Calculated properties

According to DFT-PBEsol, chalcopyrite AlAgTe2 has an average volume per atom of 29.9 Å^3/atom. When AlAgTe2 (I-42d) is measured, the volume is 29.31 Å³/atom (diffraction).

At the HSE06@PBE level, cubic ZnCsCl3 in #221 shows a calculated electronic band gap of 2.72 eV.

According to DFT-PBE, trigonal NbTiSi in #156 has a DOS within ~0.2 eV of EF of 0.753 states/eV per atom and a ⟨vF⟩ of 3.647 10⁵ m/s.

At the PET-OMAD-S (machine-learned potential) level, rhombohedral Zr2HfB6 in #166 shows a bulk modulus B of 227 GPa.

According to DFT-PBEsol, orthorhombic Al2TaTi in #47 has a resistivity ρ at 300 K of 18.1 uOhm cm.

At the DFT-PBEsol level, wurtzite AlAs in #186 shows a formation energy of -0.43 eV per atom. Experimentally, AlAs (F-43m) has a formation enthalpy of -27.8 kcal/mol (298 K).

At the DFT-PBEsol level, tetragonal Al4PAs3 in #121 shows a harmonic mean of the directional hole effective masses of 0.259 m0, a polycrystalline shear modulus in the Voigt-Reuss-Hill approximation of 40.90 GPa, a modulus of elasticity (Hill average) of 104.0 GPa, a C11 of 112.6 GPa and a C12 of 57.32 GPa.

According to DFT-PBEsol, α-quartz SiO2 in P3121 (+1% biaxial strain in the (0001) plane) has a cell length a of 5.008 Å, a lattice constant c of 5.446 Å, a mass per unit volume of 2.530 g/cm³, a mean nearest-neighbor separation of 1.621 Å, a minimum first-shell distance around O of 1.621 Å and a d_max from O to its first coordination shell of 1.624 Å. When unstrained SiO2 (α-quartz, P3221) is measured, a = 4.916, c = 5.405 Å. When unstrained SiO2 (β-quartz (low-temperature form, trigonal), P3121) is measured, the density is 2.65 g/cm³ (293 K).

At the DFT-PBEsol level, TaBe2 in Fd-3m shows an average volume per atom of 11.3 Å^3/atom.

At the DFT-PBEsol level, tetragonal VTaN in #129 shows an average volume per atom of 11.4 Å^3/atom.

At the DFT-PBE level, NaTl-type InNa shows an average volume per atom of 25.7 Å^3/atom. Experiment gives it a volume of 24.63 Å³/atom (diffraction).

At the revTPSS level, orthorhombic Si2As2O in #36 (remark: doubtful: it includes the strain energy of another functional's geometry) shows a formation energy of -0.69 eV per atom.

At the DFT-PBEsol level, B2NP in P-4m2 shows a min. optical phonon freq. at Γ (imag. as negative) of 402.6 cm⁻¹.

According to DFT (LDA), defect chalcopyrite Al2CdS4 in #82 has a formation energy of -1.07 eV per atom.

According to DFT-PBE, orthorhombic FeSe2 in #58 (at the lattice parameters of FeTe2) has a DOS within ~0.2 eV of EF of 0.990 states/eV per atom, a spin polarisation near the Fermi level of -41.15 % and a highest spin magnetic moment among all atomic sites of 2.203 Bohr magnetons.

According to DFT-PBEsol, xenotime-type LuPO4 (under 6 GPa pressure) has a cell length a of 6.699 Å, a lattice constant c of 5.910 Å, a mass per unit volume of 6.759 g/cm³, a mean nearest-neighbor separation of 1.651 Å, a minimum first-shell distance around O of 1.540 Å and a d_max from O to its first coordination shell of 1.540 Å. In the lab, LuPO4 (I41/amd) at ambient pressure shows a density of 6.53 g/cm³. In the lab, LuPO4 (zircon, I41/amd) at ambient pressure shows a = 6.792, c = 5.955 Å.